Simulation summary

At the DFT (PBEsol) level, In2Ga4ScAlS12 (space group P1) shows a formation enthalpy of -0.80 eV atom⁻¹.

According to DFT (PBEsol), MgCuNCl (space group I-4m2) (remark: doubtful: it includes the strain energy of another functional's geometry) has a formation enthalpy of -0.25 eV atom⁻¹.

At the PBE+D3(BJ) level, beta-Si3N4 (space group P63/m) (started as P63) (remark: doubtful: it includes the strain energy of another functional's geometry) shows a formation enthalpy of -1.21 eV atom⁻¹. As measured, Si3N4 (P63/m) has a formation enthalpy of -828 kJ/mol (powder, 298.15 K, fluorine combustion calorimetry).

According to MACE-MPA-0 (machine-learned potential), BePbN2 (space group P-6m2) (remark: doubtful: it includes the strain energy of another functional's geometry) has a formation enthalpy of 1.23 eV atom⁻¹.